Pt<sub>2</sub>CoPdNi<sub>4</sub>Si<sub>4</sub> [Amm2], -1% (001) biaxial strain | SOGGA11 | mean atomic volume: 12.7 Å^3/atom
Mg<sub>2</sub>Al<sub>2</sub>Se<sub>5</sub> [P-3m1], under +1.5% shear between [1-100] and [0001] | HSE06+D3 | effective mass of electrons: 0.20 m0
Sn<sub>3</sub>Se<sub>5</sub>Te [R3] | r2SCAN+D3(BJ) | mass density: 5.910 g cm⁻³ | mean NN distance: 2.732 Å | lattice parameter along the a axis: 6.713 Å | c-axis lattice parameter: 18.97 Å | average Sn-site bond length (6 nearest neighbors): 2.753 Å
VMnIrRh [Pmmm] | r2SCAN+rVV10 (remark: doubtful) | near-Fermi-level density of states (DOS, window half-width ≈ 0.2 eV): 0.918 states/eV per atom | avg. Fermi velocity v<sub>F</sub>: 3.615 10⁵ m/s | spin polarisation near the Fermi level: -32.53 % | largest atomic spin magnetic moment: 3.354 μB | orbital moment of the most magnetic element: 0.027 μB
ZnAs<sub>2</sub>Te [R3m], +0.5% (0001) biaxial strain | HSE06+D3 (remark: doubtful) | effective mass of electrons: 0.23 m0
CaAl2S4 [I422], +1.6% uniaxial strain along [100], other dimensions held | PBEsol (remark: without LO-TO splitting) | top zone-centre optical mode: 506 cm^-1
C18H4F4N4S4 [P-1], at 3 GPa | r2SCAN+D3(BJ) | mean atomic volume: 10.5 Å^3/atom; vs experimental value: C18H4F4N4S4 (P-1) at ambient pressure: volume 12.15 Å³/atom (93 K, diffraction)
SnBi2ZrO6 [R3] | HSE06 | mean atomic volume: 15.4 Å^3/atom
AgZnAlSe3 [Cm], Cm order with 57% unlike pairs | HSE06 | mean atomic volume: 24.4 Å^3/atom
Li<sub>4</sub>IrAuIn<sub>2</sub> [P-6m2] | r2SCAN+SOC | calculated band gap: 0.00 eV
In<sub>2</sub>Li<sub>2</sub>SrP<sub>2</sub> [R-3m] | r2SCAN | mean atomic volume: 21.8 Å^3/atom
A15 V<sub>3</sub>Pd | optB86b-vdW (remark: doubtful) | near-Fermi-level density of states (DOS, window half-width ≈ 0.2 eV): 1.678 states/eV per atom
Fe<sub>2</sub>CrMn [Fm-3m] | SOGGA11 | lowest zone-centre optic mode frequency (negative when imaginary): 193.4 cm^-1
YAgSe2 [C2/m], +1.5% biaxial strain in the (100) plane | r2SCAN | harmonic mean of the directional hole effective masses: 0.679 m0 | total energy per atom referenced to zero strain: 3.030 meV per atom | average in-plane stress (tensile positive): 1.252 GPa
MgScPd<sub>2</sub> [Cmmm] | TM | calculated band gap: 0.00 eV
In<sub>2</sub>PbMgCl<sub>6</sub> [R-3] | MACE-MPA-0 (machine-learned potential) (remark: without LO-TO splitting) | top zone-centre optical mode: 226 cm^-1
C6H8FNO2 [P41] | SevenNet-0+D3(BJ) (machine-learned potential) | ΔH<sub>f</sub>: -0.35 eV/atom
LuSeCl [Pmmn] | HSE06+D3 | calculated band gap: 3.23 eV
PtSSe [P3m1], uniaxial ε_[11-20] = +1%, ε<sub>⊥</sub> = 0 | rev-vdW-DF2 | near-Fermi-level density of states (DOS, window half-width ≈ 0.4 eV): 0.263 states/eV per atom | total energy per atom referenced to zero strain: 1.052 meV per atom | uniaxial stress (+ tensile, − compressive): 1.833 GPa
Mn6Te5S [R32] | r2SCAN (remark: not the ground state; doubtful: it relaxed to a cell whose proportions differ from the given one's by over 8%) | magnetic moment: 2.48 μB per atom
BaCu [Pnma] | PBEsol | near-Fermi-level density of states (DOS, window half-width ≈ 0.2 eV): 0.650 states/eV per atom
HfPd<sub>7</sub> [Fm-3m], pressure: 3 GPa | PBEsol | ν<sub>H</sub>: 0.346 | isotropic aggregate V<sub>P</sub>: 4.963 km s⁻¹ | polycrystalline shear wave velocity: 2.410 km s⁻¹ | θ<sub>D</sub>^el: 328.0 K
Ca<sub>2</sub>YPt<sub>2</sub>PdGa<sub>3</sub> [Amm2], pressure: 3 GPa | SCAN+rVV10 | mean atomic volume: 18.7 Å^3/atom
AlB<sub>3</sub>N<sub>2</sub>P<sub>2</sub> [Pmm2] | PET-MAD-S 1.6 (machine-learned potential) | mean atomic volume: 11.7 Å^3/atom